- Pb₅S₄Te in R3̄m, no. 166, -1% (112̄0) biaxial strain: DFT (PBEsol) average volume per atom 26.8 Å^3/atom
- WIn₂O₆ in P3̄1m, no. 162: LAK average volume per atom 12.1 Å^3/atom
- SiGeO₄ in Cc, no. 9: hybrid DFT (HSE06) average volume per atom 15.9 Å^3/atom
- Ge₆SiC in P3m1, no. 156: hybrid DFT (HSE06) average volume per atom 19.8 Å^3/atom
- Cu₅MoNbTi in P4/mmm, no. 123: PET-OMat-S (machine-learned potential) average volume per atom 13.7 Å^3/atom
- Al₂CO in I4̄2d, no. 122: DFT (r2SCAN) average volume per atom 11.1 Å^3/atom
- Co₂GaTa in I4/mmm, no. 139: MACE-MPA-0 (machine-learned potential) average volume per atom 13.0 Å^3/atom; vs expt.: Co2GaTa (Fm-3m): volume = 12.99 Å³/atom (diffraction)
- CsIO₃ in R3m, no. 160: r²SCAN+D4 average volume per atom 20.2 Å^3/atom; vs expt.: volume = 20.37 Å³/atom (296 K, diffraction)
- β-Cu2HgI4 in I-42m, -3% uniaxial strain along [001]: TM average volume per atom 31.3 Å^3/atom; vs expt.: unstrained Cu2HgI4 (I-42m): volume = 32.45 Å³/atom (diffraction)
- CuPt-ordered GaAlAs2 in R3m, at 1.5 GPa: PET-OMAD-S (machine-learned potential) average volume per atom 22.3 Å^3/atom
- GaPtGe in F4̄3m, no. 216: DFT (PBEsol) average volume per atom 17.6 Å^3/atom
- delta′-Ti2N in I41/amd, +2% biaxial strain in the (001) plane: DFT (LDA) average volume per atom 12.4 Å^3/atom; vs expt.: unstrained Ti2N (I41/amd): volume = 12.58 Å³/atom (diffraction)